Relaxed structures from a DFT study of interstitial Fe in Bi2Se3 (R-3m)

They can include metastable forms and reference structures, such as a clean host or a free molecule. Learned potentials proposed many of the starting structures, and made any amorphous part.

A periodic cell (Bi20FeSe30, charge +2, atomic moments summing to 3.8 μB), relaxed in r2SCAN+rVV10 with forces of up to 0.17 eV/Å left:
51
Lattice="-10.3616 3.5894 0 -4.1447 -4.7858 -9.76 -6.217 -5.9823 9.76" pbc="T T T"
Bi -12.468 -2.404 -7.848
Bi -8.346 -2.307 -7.839
Se -14.478 -3.596 -6.256
Se -10.372 -3.534 -6.276
Se -6.06 -3.458 -6.337
Se -12.584 0.117 -6.345
Fe -4.142 -2.374 -4.892
Se -8.3 -4.76 -3.536
Se -16.613 -4.746 -3.544
Se -12.45 -4.739 -3.522
Se -10.325 -1.227 -3.51
Se -14.466 -1.025 -3.459
Se -6.059 -1.276 -3.438
Bi -18.671 -5.968 -1.995
Bi -10.392 -5.958 -1.993
Bi -14.547 -5.915 -1.99
Bi -6.255 -5.931 -2.009
Bi -12.361 -2.37 -1.953
Bi -8.285 -2.434 -1.91
Bi -10.297 1.148 -1.944
Bi -4.133 -2.377 -1.608
Se -12.494 -7.148 -0.103
Se -8.225 -7.108 -0.096
Se -10.347 -3.571 -0.064
Se -16.56 -7.182 -0.002
Se -14.512 -3.57 0.04
Se -8.3 0.041 -0.021
Se -6.274 -3.62 0.072
Se -12.366 0.006 0.081
Se -4.128 0.075 0.053
Bi -10.364 -8.354 1.584
Bi -12.498 -4.771 1.929
Bi -16.575 -4.706 1.887
Bi -2.004 -1.209 1.95
Bi -8.243 -4.799 1.986
Bi -14.469 -1.184 1.97
Bi -10.312 -1.226 1.968
Bi -6.191 -1.172 1.974
Se -10.395 -6.116 3.436
Se -6.2 -5.971 3.514
Se -14.534 -5.914 3.486
Se -12.411 -2.402 3.498
Se -8.248 -2.396 3.522
Se -4.113 -2.337 3.496
Se -6.239 -3.607 6.239
Se -10.384 -3.544 6.232
Se -8.437 -7.272 6.313
Se -14.489 -3.606 6.255
Bi -12.393 -4.736 7.824
Bi -8.349 -4.735 7.784
Se -16.588 -2.43 9.683

A periodic cell (Bi20FeSe30, charge +4, atomic moments summing to 3.7 μB), relaxed in r2SCAN+rVV10:
51
Lattice="-10.3616 3.5894 0 -4.1447 -4.7858 -9.76 -6.217 -5.9823 9.76" pbc="T T T"
Bi -12.431 -2.524 -7.917
Bi -8.325 -2.398 -7.844
Se -14.482 -3.572 -6.279
Se -10.369 -3.586 -6.279
Se -6.215 -3.538 -6.312
Se -12.456 0.13 -6.297
Se -16.605 -4.801 -3.567
Se -12.437 -4.772 -3.569
Se -8.264 -4.793 -3.573
Se -14.518 -1.206 -3.533
Se -10.339 -1.202 -3.53
Se -6.22 -1.222 -3.522
Bi -14.53 -5.961 -2.052
Bi -18.664 -5.98 -1.977
Bi -10.368 -5.961 -2.003
Bi -6.259 -5.998 -2.031
Bi -12.438 -2.374 -2.027
Bi -8.295 -2.445 -2.005
Bi -4.289 -2.466 -1.865
Bi -10.17 1.121 -1.9
Se -16.583 -7.179 -0.052
Se -8.296 -7.172 -0.078
Se -12.448 -7.143 -0.048
Se -14.438 -3.616 0.033
Se -10.364 -3.567 -0.019
Se -6.221 -3.606 -0.02
Se -8.253 0.034 0.045
Se -4.144 -0.005 -0.018
Se -12.495 -0.037 0.058
Bi -10.44 -8.41 1.749
Bi -16.55 -4.828 1.747
Bi -8.33 -4.698 1.791
Bi -12.564 -4.692 1.863
Bi -2.045 -1.163 1.942
Bi -14.376 -1.094 1.856
Bi -10.343 -1.216 1.976
Bi -6.152 -1.215 1.98
Se -14.547 -5.953 3.431
Se -10.24 -6.029 3.486
Se -6.35 -6.044 3.474
Se -12.452 -2.377 3.485
Se -8.27 -2.401 3.489
Se -4.093 -2.373 3.507
Fe -8.286 -7.183 4.235
Se -14.494 -3.646 6.249
Se -10.339 -3.59 6.212
Se -6.23 -3.576 6.235
Se -8.272 -7.208 6.554
Bi -12.351 -4.807 7.782
Bi -8.286 -4.626 7.886
Se -6.215 -5.98 9.74

A periodic cell (Bi20FeSe30, atomic moments summing to 2.1 μB), relaxed in r2SCAN+rVV10 with forces of up to 0.11 eV/Å left:
51
Lattice="-10.3616 3.5894 0 -4.1447 -4.7858 -9.76 -6.217 -5.9823 9.76" pbc="T T T"
Bi -12.412 -2.452 -7.889
Bi -8.24 -2.428 -7.841
Se -14.479 -3.588 -6.304
Se -10.349 -3.608 -6.319
Se -6.168 -3.559 -6.279
Se -12.358 0.045 -6.198
Se -16.569 -4.822 -3.515
Se -12.438 -4.796 -3.488
Se -8.296 -4.792 -3.512
Se -14.499 -1.196 -3.516
Se -10.358 -1.244 -3.49
Se -6.282 -1.234 -3.447
Bi -18.636 -5.972 -1.951
Bi -6.215 -6.01 -1.991
Bi -10.304 1.214 -1.957
Bi -14.482 -5.973 -1.916
Bi -10.351 -5.99 -1.949
Bi -12.414 -2.405 -1.947
Bi -8.324 -2.442 -1.928
Bi -4.227 -2.445 -1.908
Se -8.267 -7.2 -0.102
Se -6.177 -3.602 -0.053
Se -16.579 -7.186 -0.006
Se -12.414 -7.178 -0.017
Se -14.518 -3.568 0.01
Se -10.391 -3.606 0.001
Se -12.463 -0.018 0.035
Se -8.292 0.039 0.019
Se -4.122 -0.01 -0.018
Se -10.348 3.557 -0.043
Bi -14.434 -1.158 1.837
Bi -16.538 -4.809 1.879
Bi -12.44 -4.779 1.895
Bi -10.325 -1.251 1.948
Bi -6.192 -1.234 1.93
Bi -2.027 -1.164 1.928
Bi -10.229 -8.331 1.996
Bi -8.264 -4.922 2.005
Se -14.51 -5.989 3.437
Se -12.442 -2.382 3.447
Se -6.196 -6.063 3.538
Se -8.254 -2.427 3.478
Se -4.113 -2.378 3.459
Fe -8.644 -6.933 3.821
Se -10.682 -5.805 3.846
Se -8.28 -7.16 6.286
Se -14.484 -3.641 6.26
Se -10.361 -3.552 6.303
Se -6.213 -3.598 6.261
Bi -12.407 -4.794 7.844
Bi -8.278 -4.739 7.849

A periodic cell (Bi20FeSe30, charge -2), relaxed in r2SCAN+rVV10 with forces of up to 0.19 eV/Å left:
51
Lattice="-10.3616 3.5894 0 -4.1447 -4.7858 -9.76 -6.217 -5.9823 9.76" pbc="T T T"
Bi -12.439 -2.384 -7.859
Bi -8.248 -2.384 -7.83
Se -14.492 -3.587 -6.321
Se -10.361 -3.596 -6.342
Se -6.208 -3.56 -6.286
Se -12.352 0.031 -6.035
Se -16.589 -4.803 -3.546
Se -12.481 -4.765 -3.513
Se -8.284 -4.775 -3.517
Se -10.333 -1.26 -3.472
Se -14.491 -1.19 -3.53
Se -6.247 -1.216 -3.46
Bi -18.646 -5.978 -1.987
Bi -10.367 -5.973 -1.983
Bi -6.222 -6.006 -2.008
Bi -10.357 1.209 -1.981
Bi -14.489 -5.973 -1.905
Bi -12.431 -2.423 -1.897
Bi -8.3 -2.413 -1.898
Bi -4.21 -2.444 -1.933
Se -8.299 -7.217 -0.234
Se -12.434 -7.177 -0.083
Se -6.163 -3.626 -0.052
Se -16.616 -7.152 -0.033
Se -14.485 -3.595 0.017
Se -10.375 -3.61 -0.042
Se -4.119 -0.007 -0.021
Se -8.317 0.058 -0.003
Se -12.471 -0.029 0.051
Bi -12.437 -4.859 1.899
Bi -10.338 -1.267 1.93
Bi -14.509 -1.223 1.901
Bi -6.223 -1.242 1.908
Bi -2.038 -1.138 1.902
Bi -16.757 -4.668 2.036
Bi -10.138 -8.226 2.091
Bi -8.275 -5.024 2.087
Se -14.488 -5.983 3.449
Se -12.421 -2.425 3.441
Se -4.137 -2.38 3.434
Se -8.253 -2.387 3.485
Fe -8.377 -7.072 3.752
Se -6.165 -5.997 3.77
Se -10.416 -5.86 3.792
Se -8.312 -7.168 6.164
Se -14.488 -3.7 6.246
Se -6.239 -3.59 6.226
Se -10.38 -3.552 6.297
Bi -8.282 -4.772 7.812
Bi -12.427 -4.769 7.873
Se -16.579 -2.406 9.698

A periodic cell (Bi20FeSe30, charge -1, atomic moments summing to 1.4 μB), relaxed in r2SCAN+rVV10:
51
Lattice="-10.3616 3.5894 0 -4.1447 -4.7858 -9.76 -6.217 -5.9823 9.76" pbc="T T T"
Bi -12.418 -2.437 -7.9
Bi -8.236 -2.434 -7.853
Se -14.483 -3.581 -6.323
Se -10.361 -3.603 -6.349
Se -6.172 -3.554 -6.299
Se -12.338 0.054 -6.22
Se -16.576 -4.822 -3.506
Se -12.437 -4.786 -3.473
Se -8.292 -4.788 -3.49
Se -14.48 -1.187 -3.502
Se -10.339 -1.238 -3.477
Se -6.281 -1.236 -3.438
Bi -18.649 -5.972 -1.956
Bi -6.218 -6.009 -1.992
Bi -14.487 -5.973 -1.912
Bi -10.358 -5.989 -1.943
Bi -12.406 -2.397 -1.94
Bi -8.314 -2.44 -1.909
Bi -4.228 -2.44 -1.897
Bi -10.313 1.214 -1.945
Se -8.253 -7.207 -0.11
Se -6.181 -3.612 -0.054
Se -16.585 -7.181 -0.016
Se -12.409 -7.184 -0.026
Se -14.497 -3.572 0.004
Se -10.38 -3.612 0.004
Se -12.469 -0.016 0.043
Se -8.305 0.044 0.021
Se -4.13 -0.01 -0.012
Bi -14.441 -1.156 1.833
Bi -16.521 -4.814 1.861
Bi -12.424 -4.788 1.887
Bi -6.207 -1.243 1.929
Bi -2.03 -1.152 1.925
Bi -10.212 -8.295 2.004
Bi -8.264 -4.951 2.011
Bi -10.325 -1.25 1.951
Se -14.5 -5.991 3.416
Se -12.453 -2.389 3.431
Se -4.121 -2.374 3.441
Se -6.193 -6.073 3.53
Se -8.265 -2.426 3.468
Fe -8.627 -6.941 3.848
Se -10.675 -5.823 3.862
Se -8.287 -7.165 6.289
Se -14.492 -3.669 6.27
Se -10.374 -3.552 6.311
Se -6.232 -3.591 6.268
Bi -12.403 -4.8 7.85
Bi -8.285 -4.734 7.861
Se -16.577 -2.407 9.714

A periodic cell (Bi20FeSe30, charge +1, atomic moments summing to 3 μB), relaxed in r2SCAN+rVV10 with forces of up to 0.16 eV/Å left:
51
Lattice="-10.3616 3.5894 0 -4.1447 -4.7858 -9.76 -6.217 -5.9823 9.76" pbc="T T T"
Bi -12.458 -2.386 -7.837
Bi -8.324 -2.339 -7.834
Se -14.49 -3.581 -6.264
Se -10.367 -3.548 -6.277
Se -6.114 -3.517 -6.301
Se -12.542 0.105 -6.263
Fe -4.141 -2.374 -4.892
Se -16.598 -4.755 -3.52
Se -12.439 -4.75 -3.508
Se -8.291 -4.776 -3.513
Se -6.101 -1.263 -3.521
Se -10.34 -1.214 -3.512
Se -14.492 -1.075 -3.517
Bi -18.66 -5.969 -1.975
Bi -10.383 -5.957 -1.962
Bi -14.531 -5.934 -1.97
Bi -6.239 -5.942 -1.977
Bi -12.386 -2.36 -1.956
Bi -8.271 -2.407 -1.936
Bi -10.319 1.179 -1.949
Bi -4.123 -2.379 -1.752
Se -12.473 -7.155 -0.066
Se -8.241 -7.129 -0.066
Se -10.351 -3.551 -0.058
Se -16.558 -7.193 -0.002
Se -14.508 -3.59 0.035
Se -6.258 -3.601 0.042
Se -12.388 0.015 0.043
Se -8.302 0.052 -0.02
Se -4.136 0.051 0.028
Bi -10.377 -8.352 1.728
Bi -12.473 -4.783 1.932
Bi -16.589 -4.731 1.913
Bi -14.477 -1.185 1.939
Bi -10.331 -1.206 1.946
Bi -2.024 -1.198 1.938
Bi -8.259 -4.788 1.952
Bi -6.201 -1.171 1.953
Se -10.367 -6.065 3.494
Se -6.208 -5.953 3.491
Se -14.52 -5.927 3.488
Se -12.421 -2.392 3.484
Se -8.264 -2.386 3.496
Se -4.127 -2.351 3.481
Se -10.371 -3.56 6.242
Se -8.385 -7.212 6.279
Se -14.495 -3.592 6.255
Se -6.226 -3.594 6.255
Bi -12.403 -4.756 7.814
Bi -8.328 -4.745 7.799
Se -16.578 -2.407 9.709

A periodic cell (Bi20FeSe30, charge +3, atomic moments summing to 4.5 μB), relaxed in r2SCAN+rVV10:
51
Lattice="-10.3616 3.5894 0 -4.1447 -4.7858 -9.76 -6.217 -5.9823 9.76" pbc="T T T"
Bi -12.481 -2.425 -7.864
Bi -8.36 -2.301 -7.838
Se -10.379 -3.527 -6.282
Se -6.04 -3.446 -6.335
Se -12.6 0.13 -6.34
Se -14.472 -3.604 -6.247
Fe -4.141 -2.375 -4.892
Se -16.618 -4.748 -3.55
Se -8.304 -4.754 -3.547
Se -12.446 -4.732 -3.526
Se -10.324 -1.233 -3.508
Se -14.477 -0.995 -3.454
Se -6.043 -1.288 -3.444
Bi -18.682 -5.97 -2.001
Bi -10.403 -5.968 -2.008
Bi -14.551 -5.911 -2.005
Bi -6.286 -5.941 -2.02
Bi -12.345 -2.379 -1.942
Bi -8.292 -2.447 -1.915
Bi -10.284 1.142 -1.945
Bi -4.128 -2.37 -1.568
Se -12.49 -7.152 -0.114
Se -8.219 -7.109 -0.099
Se -10.35 -3.567 -0.084
Se -16.556 -7.189 -0.01
Se -8.304 0.049 -0.013
Se -14.51 -3.573 0.061
Se -6.28 -3.621 0.075
Se -12.37 0.011 0.092
Se -4.122 0.081 0.058
Bi -10.368 -8.359 1.545
Bi -12.515 -4.763 1.918
Bi -16.568 -4.692 1.891
Bi -8.213 -4.789 1.996
Bi -14.457 -1.172 1.986
Bi -10.309 -1.231 1.982
Bi -6.18 -1.171 1.979
Bi -2.001 -1.226 1.963
Se -10.384 -6.146 3.431
Se -6.195 -5.976 3.524
Se -14.537 -5.908 3.483
Se -12.414 -2.41 3.502
Se -8.243 -2.394 3.528
Se -4.11 -2.333 3.513
Se -6.243 -3.611 6.224
Se -10.389 -3.536 6.224
Se -8.458 -7.283 6.311
Se -14.482 -3.613 6.259
Bi -12.379 -4.714 7.84
Bi -8.352 -4.719 7.774
Se -16.595 -2.436 9.678

A periodic cell (Bi20FeSe30, charge +3, atomic moments summing to 4.4 μB), relaxed in r2SCAN+rVV10:
51
Lattice="-10.3616 3.5894 0 -4.1447 -4.7858 -9.76 -6.217 -5.9823 9.76" pbc="T T T"
Bi -12.462 -2.321 -7.98
Bi -8.142 -2.296 -7.902
Se -14.38 -3.653 -6.285
Se -10.478 -3.655 -6.295
Se -6.225 -3.589 -6.277
Se -12.402 -0.029 -6.28
Fe -12.417 -4.8 -5.529
Se -6.235 -1.218 -3.558
Se -16.571 -4.811 -3.514
Se -8.286 -4.838 -3.501
Se -14.486 -1.207 -3.533
Se -10.377 -1.195 -3.513
Se -12.408 -4.808 -3.201
Bi -18.652 -6.031 -2.011
Bi -6.143 -6 -1.966
Bi -8.3 -2.389 -1.97
Bi -4.166 -2.378 -2.037
Bi -10.375 1.21 -1.992
Bi -14.643 -6.055 -1.857
Bi -10.168 -6.06 -1.883
Bi -12.431 -2.235 -1.855
Se -8.281 0.004 -0.072
Se -10.355 -10.747 -0.023
Se -16.573 -7.204 -0.017
Se -8.247 -7.166 0.048
Se -14.496 -3.604 -0.013
Se -10.348 -3.612 -0.018
Se -6.209 -3.604 -0.039
Se -12.428 0.037 -0.03
Se -4.068 -0.018 0.024
Se -12.48 -7.222 0.053
Bi -6.169 -1.253 1.747
Bi -10.428 -1.245 1.749
Bi -8.262 -4.934 1.84
Bi -2.192 -1.11 1.847
Bi -12.385 -4.766 1.943
Bi -14.511 -1.219 1.921
Bi -10.324 -8.4 1.981
Bi -16.497 -4.816 1.984
Se -4.16 -2.366 3.425
Se -14.442 -5.978 3.512
Se -10.313 -5.974 3.48
Se -6.201 -5.993 3.48
Se -12.399 -2.358 3.458
Se -8.281 -2.276 3.465
Se -8.295 -7.179 6.205
Se -14.485 -3.6 6.193
Se -10.367 -3.594 6.233
Se -6.184 -3.592 6.231
Bi -12.471 -4.801 7.731
Bi -8.286 -4.777 7.732

A periodic cell (Bi20FeSe30, charge +2, atomic moments summing to 3.6 μB), relaxed in r2SCAN+rVV10 with forces of up to 0.14 eV/Å left:
51
Lattice="-10.3616 3.5894 0 -4.1447 -4.7858 -9.76 -6.217 -5.9823 9.76" pbc="T T T"
Bi -12.376 -2.356 -7.778
Bi -8.241 -2.373 -7.805
Se -14.466 -3.556 -6.267
Se -10.344 -3.554 -6.238
Se -6.178 -3.557 -6.243
Se -12.386 0.043 -6.244
Se -16.54 -4.817 -3.479
Se -12.433 -4.784 -3.483
Se -8.271 -4.752 -3.5
Se -14.516 -1.166 -3.499
Se -10.392 -1.17 -3.524
Se -6.21 -1.14 -3.504
Bi -12.443 -2.38 -1.96
Bi -8.315 -2.337 -1.994
Bi -4.143 -2.337 -1.988
Bi -10.33 -5.934 -1.945
Bi -6.203 -5.821 -1.864
Bi -10.451 1.14 -1.878
Bi -18.656 -5.908 -1.821
Bi -14.42 -5.931 -1.805
Se -6.235 -3.559 -0.077
Se -12.366 0.068 -0.065
Se -10.38 -10.721 -0.04
Se -12.399 -7.179 0.012
Se -16.556 -7.146 0.035
Se -8.266 -7.139 0.007
Se -10.34 -3.551 -0.014
Se -14.488 -3.542 -0.006
Se -8.266 0.041 0
Se -4.104 0.016 0.008
Bi -12.398 -4.868 1.855
Bi -16.534 -4.754 1.939
Bi -8.309 -4.744 1.934
Bi -14.618 -1.115 1.878
Bi -10.226 -1.119 1.853
Bi -10.308 -8.357 1.99
Bi -2.041 -1.177 1.984
Bi -6.183 -1.131 1.97
Se -12.446 -2.329 3.222
Se -14.462 -5.948 3.484
Se -10.338 -5.94 3.502
Se -6.185 -5.907 3.481
Se -4.132 -2.356 3.498
Se -8.26 -2.344 3.485
Fe -12.423 -2.353 5.575
Se -8.246 -7.154 6.262
Se -6.176 -3.58 6.298
Se -14.403 -3.533 6.271
Se -10.409 -3.531 6.272
Bi -12.375 -4.809 7.935
Bi -8.162 -4.821 7.882

A periodic cell (Bi20FeSe30, charge +2, atomic moments summing to 3.7 μB), relaxed in r2SCAN+rVV10 with forces of up to 0.26 eV/Å left:
51
Lattice="-10.3616 3.5894 0 -4.1447 -4.7858 -9.76 -6.217 -5.9823 9.76" pbc="T T T"
Bi -12.533 -2.362 -7.868
Bi -8.131 -2.369 -7.895
Se -10.336 -3.58 -6.559
Se -14.453 -3.573 -6.266
Se -6.168 -3.586 -6.261
Se -12.411 -0.003 -6.239
Fe -10.347 -3.548 -4.174
Se -16.525 -4.813 -3.47
Se -12.321 -4.782 -3.46
Se -8.299 -4.771 -3.464
Se -10.33 -1.242 -3.456
Se -6.201 -1.238 -3.453
Se -14.46 -1.24 -3.423
Bi -18.639 -5.974 -1.965
Bi -14.58 -6.094 -1.851
Bi -6.098 -6.076 -1.854
Bi -4.091 -2.389 -1.934
Bi -10.293 -6.044 -1.808
Bi -12.436 -2.373 -1.796
Bi -8.196 -2.4 -1.8
Bi -10.338 1.311 -1.822
Se -16.495 -7.159 -0.051
Se -12.379 -7.172 0.003
Se -8.239 -7.214 0.03
Se -14.518 -3.586 -0.024
Se -6.186 -3.626 0.013
Se -12.401 -0.004 0.032
Se -8.257 0.007 0.017
Se -4.099 -0.015 0.008
Se -10.319 -3.597 0.051
Bi -6.159 -1.342 1.863
Bi -10.304 -8.361 1.995
Bi -16.544 -4.818 2.005
Bi -12.354 -4.796 2.001
Bi -8.237 -4.815 1.962
Bi -14.437 -1.225 2.019
Bi -10.31 -1.223 1.952
Bi -2.077 -1.21 1.962
Se -14.446 -5.996 3.503
Se -10.328 -5.989 3.537
Se -6.169 -5.996 3.519
Se -12.384 -2.394 3.534
Se -8.231 -2.407 3.489
Se -4.107 -2.401 3.523
Se -8.253 -7.192 6.28
Se -14.499 -3.615 6.301
Se -10.371 -3.614 6.259
Se -6.198 -3.579 6.288
Bi -12.419 -4.822 7.823
Bi -8.304 -4.786 7.783
Se -16.581 -2.402 9.713

A periodic cell (Bi20FeSe30, charge +1, atomic moments summing to 2.9 μB), relaxed in r2SCAN+rVV10 with forces of up to 0.16 eV/Å left:
51
Lattice="-10.3616 3.5894 0 -4.1447 -4.7858 -9.76 -6.217 -5.9823 9.76" pbc="T T T"
Bi -12.458 -2.333 -7.923
Bi -8.179 -2.332 -7.936
Se -14.36 -3.662 -6.293
Se -6.216 -3.58 -6.299
Se -12.419 -0.002 -6.286
Se -10.371 -3.489 -6.239
Fe -12.26 -4.987 -5.789
Se -16.576 -4.8 -3.518
Se -8.277 -4.808 -3.498
Se -14.511 -1.205 -3.522
Se -10.372 -1.19 -3.501
Se -6.235 -1.204 -3.523
Se -12.377 -4.808 -3.383
Bi -18.653 -5.99 -1.985
Bi -4.169 -2.387 -1.991
Bi -10.375 1.209 -1.954
Bi -14.582 -6.003 -1.933
Bi -10.25 -6.022 -1.943
Bi -6.18 -5.971 -1.925
Bi -8.295 -2.382 -1.938
Bi -12.436 -2.313 -1.92
Se -16.544 -7.181 -0.038
Se -12.45 -7.204 0.018
Se -8.26 -7.2 0
Se -14.502 -3.595 -0.018
Se -10.363 -3.614 -0.034
Se -6.221 -3.576 -0.036
Se -12.455 0.02 -0.034
Se -8.289 -0.01 -0.017
Se -4.078 -0.023 0.011
Bi -8.263 -4.861 1.838
Bi -10.437 -1.24 1.821
Bi -10.341 -8.39 1.934
Bi -16.532 -4.797 1.935
Bi -12.409 -4.775 1.926
Bi -14.541 -1.182 1.912
Bi -2.152 -1.157 1.878
Bi -6.235 -1.122 1.98
Se -14.465 -5.984 3.474
Se -10.328 -5.981 3.456
Se -6.216 -5.983 3.471
Se -12.464 -2.368 3.453
Se -4.152 -2.37 3.482
Se -8.521 -2.505 3.566
Se -8.296 -7.182 6.239
Se -14.498 -3.61 6.238
Se -6.189 -3.602 6.23
Se -10.389 -3.62 6.262
Bi -12.465 -4.795 7.792
Bi -8.301 -4.783 7.786
Se -6.219 -5.983 9.739

A periodic cell (Bi20FeSe30, charge +1, atomic moments summing to 2.9 μB), relaxed in r2SCAN+rVV10 with forces of up to 0.17 eV/Å left:
51
Lattice="-10.3616 3.5894 0 -4.1447 -4.7858 -9.76 -6.217 -5.9823 9.76" pbc="T T T"
Bi -12.403 -2.48 -7.96
Bi -8.261 -2.416 -7.877
Se -14.466 -3.596 -6.332
Se -10.339 -3.596 -6.338
Se -6.208 -3.596 -6.3
Se -12.432 -0.062 -6.24
Se -16.57 -4.816 -3.541
Se -12.413 -4.806 -3.54
Se -8.266 -4.818 -3.549
Se -14.516 -1.241 -3.527
Se -10.336 -1.231 -3.544
Se -6.21 -1.225 -3.54
Bi -18.644 -5.985 -1.966
Bi -14.491 -5.993 -2.001
Bi -10.352 -5.997 -1.971
Bi -6.23 -6.011 -1.99
Bi -12.416 -2.407 -2
Bi -8.276 -2.432 -2.004
Bi -4.202 -2.442 -1.959
Bi -10.272 1.166 -1.989
Se -12.394 -7.212 -0.057
Se -10.336 -3.597 -0.054
Se -6.201 -3.612 -0.051
Se -4.12 -0.022 -0.058
Se -16.563 -7.182 -0.047
Se -8.272 -7.2 -0.024
Se -14.463 -3.628 -0.019
Se -12.445 -0.029 -0.013
Se -8.27 0.008 -0.04
Bi -12.473 -4.777 1.814
Bi -14.417 -1.155 1.802
Bi -10.331 -8.443 1.901
Bi -16.526 -4.787 1.878
Bi -8.311 -4.74 1.887
Bi -10.337 -1.22 1.911
Bi -6.155 -1.21 1.895
Bi -2.033 -1.199 1.898
Se -14.462 -5.993 3.428
Se -12.428 -2.408 3.412
Se -4.103 -2.402 3.439
Se -6.167 -5.985 3.498
Se -10.339 -5.904 3.536
Se -8.249 -2.377 3.453
Fe -8.273 -7.184 3.851
Se -14.485 -3.624 6.235
Se -10.35 -3.595 6.208
Se -6.203 -3.6 6.214
Se -8.282 -7.226 6.269
Bi -12.384 -4.8 7.788
Bi -8.271 -4.739 7.78
Se -16.567 -2.405 9.71

A periodic cell (Bi20FeSe30, charge +2, atomic moments summing to 3.6 μB), relaxed in r2SCAN+rVV10 with forces of up to 0.13 eV/Å left:
51
Lattice="-10.3616 3.5894 0 -4.1447 -4.7858 -9.76 -6.217 -5.9823 9.76" pbc="T T T"
Bi -12.454 -2.343 -7.96
Bi -8.161 -2.31 -7.908
Se -14.425 -3.62 -6.297
Se -10.433 -3.618 -6.299
Se -6.22 -3.586 -6.286
Se -12.408 -0.03 -6.28
Fe -12.413 -4.799 -5.589
Se -16.573 -4.807 -3.508
Se -8.286 -4.832 -3.505
Se -14.494 -1.212 -3.529
Se -10.372 -1.204 -3.509
Se -6.231 -1.21 -3.542
Se -12.389 -4.823 -3.24
Bi -18.652 -6.02 -1.995
Bi -6.16 -5.994 -1.959
Bi -8.298 -2.396 -1.963
Bi -4.164 -2.384 -2.017
Bi -10.376 1.206 -1.982
Bi -14.607 -6.032 -1.875
Bi -10.212 -6.034 -1.9
Bi -12.435 -2.283 -1.877
Se -8.281 -0.002 -0.064
Se -16.567 -7.194 -0.021
Se -12.466 -7.218 0.044
Se -14.495 -3.599 -0.007
Se -10.344 -3.609 -0.018
Se -6.206 -3.6 -0.035
Se -12.434 0.029 -0.036
Se -4.088 -0.016 0.01
Se -8.234 -7.181 0.052
Bi -8.267 -4.915 1.838
Bi -10.411 -1.213 1.782
Bi -6.177 -1.24 1.792
Bi -12.387 -4.77 1.937
Bi -14.508 -1.214 1.921
Bi -2.164 -1.13 1.853
Bi -10.326 -8.402 1.963
Bi -16.516 -4.815 1.974
Se -4.152 -2.37 3.435
Se -14.438 -5.981 3.5
Se -10.314 -5.983 3.474
Se -6.202 -5.989 3.477
Se -12.4 -2.362 3.456
Se -8.289 -2.331 3.452
Se -8.296 -7.179 6.217
Se -14.49 -3.596 6.211
Se -10.367 -3.592 6.239
Se -6.191 -3.596 6.237
Bi -12.457 -4.793 7.75
Bi -8.283 -4.775 7.75
Se -6.223 -5.97 9.726

A periodic cell (Bi20FeSe30, charge +1, atomic moments summing to 2.9 μB), relaxed in r2SCAN+rVV10 with forces of up to 0.12 eV/Å left:
51
Lattice="-10.3616 3.5894 0 -4.1447 -4.7858 -9.76 -6.217 -5.9823 9.76" pbc="T T T"
Bi -12.441 -2.333 -7.925
Bi -8.198 -2.345 -7.889
Se -14.435 -3.571 -6.281
Se -10.412 -3.605 -6.266
Se -6.208 -3.588 -6.299
Se -12.4 -0.004 -6.288
Fe -12.46 -4.82 -5.675
Se -16.572 -4.799 -3.503
Se -8.276 -4.821 -3.49
Se -14.491 -1.217 -3.53
Se -10.366 -1.214 -3.51
Se -6.225 -1.22 -3.53
Se -12.392 -4.817 -3.32
Bi -18.648 -5.999 -1.972
Bi -4.154 -2.393 -2.002
Bi -10.362 1.206 -1.978
Bi -14.578 -6.021 -1.9
Bi -10.237 -6.025 -1.906
Bi -6.163 -5.989 -1.947
Bi -8.29 -2.389 -1.947
Bi -12.422 -2.315 -1.902
Se -16.562 -7.202 -0.024
Se -12.46 -7.209 0.037
Se -8.243 -7.201 0.012
Se -14.488 -3.605 -0.011
Se -10.346 -3.602 -0.011
Se -6.201 -3.584 -0.025
Se -12.437 0.03 -0.037
Se -8.278 0.002 -0.038
Se -4.105 -0.017 -0.004
Bi -10.408 -1.237 1.82
Bi -6.184 -1.182 1.843
Bi -2.151 -1.158 1.846
Bi -10.334 -8.399 1.941
Bi -8.252 -4.885 1.85
Bi -16.516 -4.806 1.941
Bi -12.391 -4.785 1.93
Bi -14.501 -1.205 1.909
Se -8.347 -2.377 3.446
Se -4.145 -2.381 3.443
Se -14.453 -5.988 3.485
Se -10.312 -5.981 3.465
Se -6.193 -5.991 3.467
Se -12.417 -2.377 3.462
Se -8.287 -7.177 6.232
Se -14.495 -3.603 6.227
Se -10.361 -3.595 6.243
Se -6.197 -3.591 6.246
Bi -12.449 -4.798 7.759
Bi -8.28 -4.776 7.772
Se -6.216 -5.979 9.726
